Simulation summary

SnIn6Au2 [#164] (ordering with P-3m1 symmetry, 17% of pairs unlike) was studied in DFT (r2SCAN), where its formation energy equals -0.2 eV atom⁻¹.
Within TPSS, PtSnSe4 [#156] (remark: doubtful: the gap is so narrow that the bands may be crossed or inverted) is found to have a theoretical VBM–CBM gap of 0.1 eV.
scheelite-type zirconium orthosilicate (-1% biaxial strain parallel to (100)) was studied in DFT (PBEsol), where its cell parameter along the c axis equals 10.36 Å, its calculated density equals 5.243 g/cm³, its average nearest-neighbor distance equals 1.737 Å, its d_min(O–first shell) equals 1.655 Å, its longest O–neighbour distance in the first coordination sphere equals 1.658 Å and its out-of-plane strain ε⊥ for the (100) orientation equals 0.832 %. In the lab, unstrained ZrSiO4 (I41/a) shows a = 4.776, c = 10.62 Å (diffraction). In the lab, unstrained ZrSiO4 (reidite, scheelite type, I41/a) shows a density of 5.16 g/cm³.
ordered Al0.75Ga0.25P0.5As0.5 [#42] was studied in DFT (PBE), where its formation energy equals -0.5 eV atom⁻¹.
Within MS2, B2 RuNb is found to have a mean density of states in a window of roughly ±0.2 eV centred on EF of 1.459 states/eV per atom and a Fermi velocity averaged over the Fermi surface of 3.257 10⁵ m/s.
BaSr2Ti3O9 [P4/mmm] (-0.8% biaxial strain in the (001) plane) was studied in DFT (PBEsol), where its strain energy equals 2.003 meV per atom and its mean in-plane stress σ∥ (positive = tensile) equals -3.193 GPa.
A free-standing 2D crystal of HgPbSe2 (-0.75% in-plane biaxial strain) was studied in PET-MAD-S 1.6 (machine-learned potential), where its lowest ω_opt(Γ) (< 0 if imaginary) equals 11.93 cm⁻¹.
Within DFT (PBE), WZ aluminum arsenide is found to have a lowest ω_opt(Γ) (< 0 if imaginary) of 70.76 cm⁻¹ and a one-third of the trace of the high-frequency dielectric tensor of 9.443. Experiment gives AlAs (F-43m) an electronic permittivity of 8.5.